{"formula": "orthorhombic silver dicyanamide (AgC2N3)", "sg": "No. 62", "xc": "r2SCAN", "mean atomic volume [Å^3/atom]": 15, "experiment": "volume = 14.53 Å³/atom (diffraction)"}
{"formula": "tetragonal NbPd3Zn2", "sg": "No. 123", "xc": "LDA", "mean atomic volume [Å^3/atom]": 14}
{"formula": "TaAu3", "sg": "Pm-3m", "xc": "mBEEF", "mean atomic volume [Å^3/atom]": 17}
{"formula": "trigonal Hf2NbSe3Te3", "sg": "No. 156", "case": "biaxial ε∥ = +2%, (0001) plane", "xc": "rev-vdW-DF2", "mean atomic volume [Å^3/atom]": 27}
{"formula": "tetragonal Mg4P2BrCl", "sg": "No. 82", "xc": "MACE-MPA-0 (machine-learned potential)", "mean atomic volume [Å^3/atom]": 27}
{"formula": "Rb2PbGe2Te4", "sg": "C2/m", "xc": "r2SCAN", "mean atomic volume [Å^3/atom]": 36}
{"formula": "rhombohedral PbCd4Te5", "sg": "No. 160", "xc": "PET-OMat-S (machine-learned potential)", "mean atomic volume [Å^3/atom]": 39}
{"formula": "monoclinic VMoB3", "sg": "No. 12", "xc": "r2SCAN", "mean atomic volume [Å^3/atom]": 9}